Calculated properties

Crystal  Symmetry  Case  Functional  Aggregate compressional wave velocity VP [km/s]  Polycrystalline shear wave velocity [km/s]  Elastic Debye temperature θD [K]  observed
Au2Na  Fd-3m  -  PET-MAD-S 1.6 (machine-learned potential)  3.128  1.557  190.7  -
L12 PdAu3  Pm-3m  -  CHGNet 0.3.0 (machine-learned potential)  3.138  0.908  119.0  -
L12 YTl3  -  -  MACE-MPA-0 (machine-learned potential)  2.687  1.424  157.4  -
Pt3Au  Pm-3m  at the lattice parameters of Fe3Au  EAM (force field)  5.143  1.774  255.8  -
GaSb  F-43m  on the lattice of InSb  PBE  3.068  2.139  208.6  unstrained GaSb (sphalerite, F-43m): Debye temperature 267 K (298 K)
CdO  Fm-3m  -  LDA  5.257  2.494  358.9  Debye temperature 415 K (cubic)
β-HgS  F-43m  at the lattice parameters of CdS  PBEsol  3.386  1.282  148.8  unstrained HgS (cinnabar, P3121): longitudinal speed of sound 2.4 km/s, transverse speed of sound 1.27 km/s; unstrained HgS (phase not stated): Debye temperature 152 K (calorimetric, extrapolated to 0 K)
CsH  Pm-3m  -  SevenNet-0 (machine-learned potential)  2.726  1.265  138.9  -
Pd  -  -  MACE-MPA-0 (machine-learned potential)  4.214  2.016  270.6  longitudinal speed of sound 4540 m/s, or 4.54 km/s (fcc, 293 K), transverse speed of sound 2.005 km/s (cubic, 0 K), Debye temperature 275 K (fcc, calorimetric, approximate)
RuRhAgAl  F-43m  -  SevenNet-0 (machine-learned potential)  4.408  1.148  158.1  -
rock-salt ZrN  Fm-3m  -  PET-MAD-S 1.6 (machine-learned potential)  7.327  4.289  615.7  Debye temperature 515 K (calorimetric, heat capacity)
TiSiO4  F-43m  -  PBEsol  8.937  3.695  454.1  -